Calculated properties

formula	space group	system	functional	atomic volume [Å³/atom]	experiment
MgPd$_{3}$Cu$_{2}$ intermetallic	No. 164	+1.5% biaxial strain in the (10-10) plane	rSCAN	14.1	-
L12 Pt$_{3}$Sn	-	+1% uniaxial strain along [111]	revTPSS	16.1	unstrained Pt3Sn (Pm-3m): volume = 16.00 Å³/atom (diffraction)
MgSc$_{5}$Ni$_{3}$Au$_{3}$ intermetallic	No. 44	-	PET-OMat-S (machine-learned potential)	17.7	-
CH$_{3}$N$_{3}$O$_{2}$Se	No. 2	at 4 GPa	PET-OMat-S+D3(BJ) (machine-learned potential)	10.1	-
Co$_{3}$Pt$_{2}$Ni$_{3}$ intermetallic	No. 166	-	r2SCAN	12.3	-
Zr$_{3}$Fe$_{2}$Cu intermetallic	No. 65	+2% biaxial strain in the (001) plane	r2SCAN	16.6	-
RhCu$_{2}$Al$_{4}$ intermetallic	No. 12	-	r2SCAN	13.8	-
Ta$_{8}$Nb$_{3}$ intermetallic	No. 12	-3% biaxial strain in the (001) plane	r2SCAN	17.6	-
ScCuP$_{2}$Se$_{6}$	No. 163	-	rev-vdW-DF2	23.1	-
Mn4NiAl5	P4/mmm	+1% biaxial strain in the (100) plane	PET-OMat-S (machine-learned potential)	13.2	-
Fe3Al5	P4/mmm	-	r2SCAN	12.2	-
Mo$_{2}$STe$_{3}$	No. 156	+2% biaxial strain in the (0001) plane	rev-vdW-DF2	24.1	-